DFT results

compound, symmetry, case, method, remark, calculated band-gap energy [eV], measured
orthorhombic Ga5AsSe4, "Immm, No. 71", -, PBEsol, -, 0.0, -
tetragonal SeO3, "P-42_1c, No. 114", at 6 GPa, DD-RSH-CAM, -, 6.0, -
CdSnP2, Pmn21, -, HSE06, doubtful, 0.2, CdSnP2 (I-42d): band gap = 1.17 eV
monoclinic Ag2HgPbS2Te2, "C2, No. 5", -, TPSS, -, 0.0, -
tetragonal Cr5Ir, "P4/mmm, No. 123", -, SCAN+rVV10, doubtful, 0.0, -
hexagonal ScB2N3, "P6_3/m, No. 176", on the lattice of AlB2N3, GW (G₀W₀@r²SCAN), -, 3.1, -
rhombohedral Cd6S5Te, "R3, No. 146", at 6 GPa, PBEsol, -, 1.0, -
rhombohedral Cu4Co3IrTe8, "R-3m, No. 166", -, r²SCAN+rVV10, -, 0.0, -